MnBi [P63/mmc], -1.5% biaxial strain in the (11-20) plane by PBE => magnetic moment 1.79 μB/atom; vs lab value: MnBi (P63/mmc): net moment 2.05 μB/atom (at 5 K, by magnetometry, on a single crystal)
Zn₆S₃SeTe₂ [P3m1] by PET-OMAD-S (machine-learned potential) (remark: without LO-TO splitting) => highest phonon wavenumber at q = 0 (without LO–TO splitting) 320 1/cm
Ni₃PtSiGe₃ [Pm] by PBE => E_f -0.38 eV per atom
Nb₂TaN₃ [Immm], under 6 GPa pressure by LDA (VWN) => electronic DOS in a window of about ±0.2 eV centered on the Fermi energy 0.450 states/eV per atom
Sn₂SSe [Pmn2₁], +1% uniaxial deformation along [001] by rev-vdW-DF2 => cell volume per atom 26.1 A^3/atom
InAlSc₃YN₆ [Pmm2], +0.8% uniaxial deformation along [100] by MACE-MPA-0 (machine-learned potential) => cell volume per atom 11.9 A^3/atom
NiTiSi₂ [Pmn2₁] by PBEsol => cell volume per atom 12.7 A^3/atom
Bi₂Se₃ (bismuth triselenide), two-dimensional crystal by WC => calculated band gap 1.04 eV
L12 FePt₃ [Pm3̄m] by PBE (remark: not the ground state) => cell volume per atom 15.0 A^3/atom; vs lab value: volume 14.42 Å³/atom (diffraction)
Ge₂N₂O [Cmc2₁], -0.5% uniaxial deformation along [001] by r²SCAN => cell volume per atom 13.8 A^3/atom; vs lab value: unstrained Ge2N2O (Cmc21): volume 13.68 Å³/atom (diffraction)
Co₉MoTaTi [P4mm] by SevenNet-0 (machine-learned potential) => elastic constant C44 83.74 GPa, Poisson's ratio (Voigt–Reuss–Hill average) 0.370, polycrystalline longitudinal sound velocity 5.334 km s⁻¹, polycrystalline transverse sound velocity 2.421 km s⁻¹, θD^el 356.9 K
B₃AlP₂As₂ [Cm] by PET-OMat-S (machine-learned potential) => cell volume per atom 14.9 A^3/atom
InTe (indium monotelluride) [Fm3̄m], under 4.5 GPa pressure by PET-OMat-S (machine-learned potential) => cell volume per atom 28.5 A^3/atom; vs lab value: InTe (Fm-3m) at ambient pressure: volume 29.22 Å³/atom (diffraction)
CaF₂ (calcium fluoride) [P4/mmm] by LDA (remark: doubtful: it includes the strain energy of another functional's geometry) => energy difference ΔE with respect to the Pnma phase 215.5 meV atom⁻¹
TiPBr [P6̄m2] by rVV10 => cell volume per atom 23.5 A^3/atom
AlInCd₃O₆ [R3m] by PBE (remark: doubtful: the gap is so narrow that the bands may be crossed or inverted) => calculated min. direct gap 0.095 eV
Mg2Cd3Sn3O8 [C2] by PBE+D3 => hole effective mass mh* harmonically averaged over directions 0.838 m_e
A-type Y2O3 [P-3m1] by PBE => calculated band gap 4.15 eV; vs lab value: Y2O3 (Ia-3): band gap 5.6 eV (approximate value)
La2CuVO6 [P4/mmm] by PBEsol => cell parameter a 3.779 angstrom, lattice constant c 8.074 angstrom, mass density 7.032 g/cm³, nearest-neighbor distance averaged over all atoms 2.041 angstrom
SnO (stannous oxide) [P6₃mc] by rev-vdW-DF2 => calculated min. direct gap 1.445 eV; vs lab value: SnO (P4/nmm): smallest direct gap 2.27 eV
Ba2HgB2O6 [R-3m] by SevenNet-l3i5+D3(BJ) (machine-learned potential) => lowest ω_opt(Γ) (< 0 if imaginary) 71.37 1/cm
Bi₂Te [P3̄m1], biaxially strained by +0.75% in the (0001) plane by PBE => cell parameter a 4.470 angstrom, lattice constant c 24.74 angstrom, mass density 8.463 g/cm³, nearest-neighbor distance averaged over all atoms 3.144 angstrom, distance from bismuth to the closest atom in its first coordination shell 3.098 angstrom, distance from Bi to its farthest first-shell neighbor 3.482 angstrom
breithauptite (nickel antimonide) [P6₃/mmc], +2% uniaxial deformation along [0001] by r²SCAN => cell volume per atom 17.3 A^3/atom; vs lab value: unstrained NiSb (P63/mmc): volume 17.28 Å³/atom (diffraction)
WZrHfN₃ [P3m1] by MACE-MPA-0 (machine-learned potential) => lowest ω_opt(Γ) (< 0 if imaginary) 57.42 1/cm